Simulation summary

Calculations on CuFe2InTe4 (I-42m) with HSE06 hybrid DFT yield a magnetization M of 0.00 μB/atom.

With GGA-PBEsol, we obtain for Bi3SeTe5Tl3 (Cm) a bulk elastic modulus of 34 GPa.

Calculations on Ru2Te3 (R-3) with optB86b-vdW yield a DOS within ~0.2 eV of EF of 0.769 states/eV per atom.

With HSE06 hybrid DFT, we obtain for Hg4Mg3Se2Te5 (R3m) (under an applied pressure of 2 GPa) a volume change of -4.292 %.

Calculations on NbO4V (P-42_1m) with LAK yield a magnetization M of 0.33 μB/atom.

Calculations on MnV7 (I4/mmm) with optB88-vdW yield a V/N of 12.8 Å3/atom.

With r²SCAN-L, we obtain for C15 Co2Zr (Fd-3m) (ε_biax = +1.5% in the (001) plane) a V/N of 13.7 Å3/atom. Experimentally, unstrained Co2Zr (Fd-3m) has a volume of 13.89 Å³/atom (diffraction).

Calculations on Au5In (P4/mmm) with rMS-RPBEl yield a formation enthalpy of -0.07 eV atom⁻¹.

With rigid-ion Morse (force field), we obtain for akimotoite (MgSiO3) (R-3) (+3% biaxial strain in the (11-20) plane) a strain-induced change in total energy of 12.82 meV/atom and a mean in-plane stress (negative in compression) of 6.371 GPa.

With GGA-PBEsol, we obtain for ordered Cs2Mg0.5Cd0.5Ge (C2/m) a formation enthalpy of -0.12 eV atom⁻¹.

With rVV10, we obtain for C14H14N4Se6 (P-1) a formation enthalpy of 0.03 eV atom⁻¹.

With GGA-PBEsol, we obtain for Ag2Co5Cu (Cmmm) a V/N of 12.1 Å3/atom.

With r2SCAN meta-GGA, we obtain for MoTi7 (P4/mmm) a calculated density of 5.250 g/cm³, a mean nearest-neighbour distance of 2.790 Å, a unit-cell edge length a of 3.107 Å, a lattice parameter c of 14.12 Å and an average Ti-site bond length (first coordination sphere) of 2.904 Å.

With r2SCAN meta-GGA, we obtain for FeLu2O4 (I4/mmm) (remark: doubtful) a formation enthalpy of -2.76 eV atom⁻¹.

Calculations on FeIr6Cu (P4/mmm) (-3.6% uniaxial strain along [110]) with SOGGA (remark: doubtful) yield a V/N of 13.0 Å3/atom.

With PET-OMat-S (machine-learned potential), we obtain for CoCu3Ni (Imm2) a lowest optical phonon frequency at Γ (imaginary shown as negative) of 101.0 cm-1.